Simulation summary

DFT-PBEsol gives rhombohedral ordered Sc0.5Al0.5N [R3m] (-1.6% uniaxial deformation along [1-100]) an a-axis lattice constant of 3.216 angstrom, a unit-cell parameter c of 16.22 angstrom, a volumetric mass density of 3.389 g/cc, a ⟨d_NN⟩ of 1.942 angstrom, a shortest Al nearest-neighbour distance of 1.895 angstrom and a longest Al–X distance (X = first-shell neighbor) of 1.966 angstrom. DFT-PBEsol predicts that In3N2As [P3m1] has an a-axis lattice constant of 3.715 angstrom, a unit-cell parameter c of 9.570 angstrom, a volumetric mass density of 6.494 g/cc and a ⟨d_NN⟩ of 2.234 angstrom. Experimentally, CdTe (wurtzite, P63mc) at ambient pressure has a = 4.572 Å and a density of 5.9 g/cm³ (300 K). DFT-r2SCAN predicts that wurtzite cadmium telluride [P63mc] (at 4.5 GPa) has an a-axis lattice constant of 4.488 angstrom, a unit-cell parameter c of 7.392 angstrom, a volumetric mass density of 6.181 g/cc, a ⟨d_NN⟩ of 2.756 angstrom, a shortest Te nearest-neighbour distance of 2.756 angstrom and a longest Te–X distance (X = first-shell neighbor) of 2.757 angstrom. Experimentally, LiO (P63/mmc) at ambient pressure has a density of 2.297 g/cm³. Experimentally, LiO (P63/mmc) at ambient pressure has a = 3.164, c = 7.724 Å (diffraction). DFT-PBEsol predicts that Föppl-structure lithium peroxide (at 6 GPa) has an a-axis lattice constant of 3.058 angstrom, a unit-cell parameter c of 7.384 angstrom, a volumetric mass density of 2.548 g/cc, a ⟨d_NN⟩ of 1.761 angstrom, a shortest Li nearest-neighbour distance of 1.923 angstrom and a longest Li–X distance (X = first-shell neighbor) of 2.071 angstrom. In the lab, Sn (Fd-3m) shows a = 6.49 Å (293 K, semiconducting tin) and a density of 5.75 g/cm³ (gray tin). DFT-PBEsol predicts that alpha-tin [Fd-3m] has an a-axis lattice constant of 6.529 angstrom, a volumetric mass density of 5.667 g/cc, a ⟨d_NN⟩ of 2.827 angstrom, a shortest Sn nearest-neighbour distance of 2.827 angstrom and a longest Sn–X distance (X = first-shell neighbor) of 2.827 angstrom. Measurements on NaCoO2 (O3 three-layer trigonal, R-3m) at ambient pressure find a = 2.889, c = 15.609 Å (single crystal, hexagonal setting, single-crystal diffraction). DFT-PBEsol predicts that O3-sodium cobalt oxide (at 2.5 GPa) has an a-axis lattice constant of 2.878 angstrom, a unit-cell parameter c of 15.26 angstrom, a volumetric mass density of 5.182 g/cc, a ⟨d_NN⟩ of 2.013 angstrom, a shortest Co nearest-neighbour distance of 1.919 angstrom and a longest Co–X distance (X = first-shell neighbor) of 1.919 angstrom. In experiments on TiH2 (face-centered cubic, Fm-3m) at ambient pressure, a = 4.46 Å (hydrogen-rich phase, composition presumed TiH2). In experiments on TiH2 (fcc, Fm-3m) at ambient pressure, the density is 3.75 g/cm³. DFT-PBEsol gives delta-titanium hydride (at 2 GPa) an a-axis lattice constant of 4.357 angstrom, a volumetric mass density of 4.005 g/cc, a ⟨d_NN⟩ of 1.887 angstrom, a shortest H nearest-neighbour distance of 1.887 angstrom, a longest H–X distance (X = first-shell neighbor) of 1.887 angstrom and a relative change in volume ΔV/V_0 of -1.277 %. Experiment gives As1 Li1 Mg1 (cubic MgAgAs type (C1b, half-Heusler), F-43m) at ambient pressure a = 6.183 Å (X-ray powder diffraction). DFT-PBEsol predicts that cubic As1 Li1 Mg1 [F-43m] (at 10 GPa) has an a-axis lattice constant of 5.860 angstrom, a volumetric mass density of 3.504 g/cc, a ⟨d_NN⟩ of 2.538 angstrom, a shortest As nearest-neighbour distance of 2.538 angstrom, a longest As–X distance (X = first-shell neighbor) of 2.538 angstrom and a relative change in volume ΔV/V_0 of -14.02 %.